Task: estimate the PBE+D3(BJ) result for antifluorite Li2Se (Fm-3m) (+1% biaxial strain in the (111) plane).
Answer: V/N 17.0 Å³/atom
Measurements on unstrained Li2Se (Fm-3m) find a volume of 18.05 Å³/atom (diffraction).

Q: What does SCAN give for rock salt LaP?
A: The V/N is 27.8 Å³/atom.
Experimentally, it has a volume of 27.18 Å³/atom (diffraction).

Task: estimate the DFT-LDA result for ordered In0.75Ga0.25Sb (P-43m).
Answer: V/N 31.7 Å³/atom

Task: estimate the PET-OMat-S+D3(BJ) (machine-learned potential) result for MgO (Fm-3m) (at 6 GPa).
Answer: V/N 9.0 Å³/atom
In experiments on MgO (Fm-3m) at ambient pressure, the volume is 9.35 Å³/atom (300 K, diffraction).

Task: estimate the optB88-vdW result for GaBP2 (P-4m2) (-1.5% biaxial strain parallel to (001)).
Answer: V/N 15.6 Å³/atom

Task: estimate the DFT (PBEsol) result for InGaAlP3 (Imm2).
Answer: V/N 21.9 Å³/atom

Task: estimate the DFT (PBEsol) result for hcp Cd (P63/mmc) (at 2 GPa).
Answer: V/N 20.2 Å³/atom
Experimentally, Cd (P63/mmc) at ambient pressure has a volume of 21.59 Å³/atom (diffraction).

Task: estimate the DFT (PBEsol) result for W3Re (P42/mmc).
Answer: V/N 15.6 Å³/atom

Q: What does PBEsol+D3 give for wurtzite ZnS (P63mc)?
A: The V/N is 18.7 Å³/atom.
Measurements on it find a volume of 19.81 Å³/atom (diffraction).

Q: What does DFT (PBE) give for ZrMoN2 (P-6m2)?
A: The V/N is 11.2 Å³/atom.

Task: estimate the DFT (r2SCAN) result for ordered Zr0.5Ti0.5Ge (R-3m).
Answer: V/N 18.9 Å³/atom

Q: What does DFT (PBEsol) give for HfTa3Al2C2 (P3m1)?
A: The V/N is 14.6 Å³/atom.